Simulation summary

formula & symmetry & system & theory & volume per atom [Å3/atom] & experiment \\
\hline
Li$_7$Ga & P-1, no. 2 & - & DFT-r2SCAN & 17.9 & - \\
RhSn$_2$ & I4/mcm, no. 140 & -1% biaxial strain in the (110) plane & DFT-PBEsol & 19.2 & unstrained RhSn2 (I4/mcm): volume 19.37 Å³/atom (diffraction) \\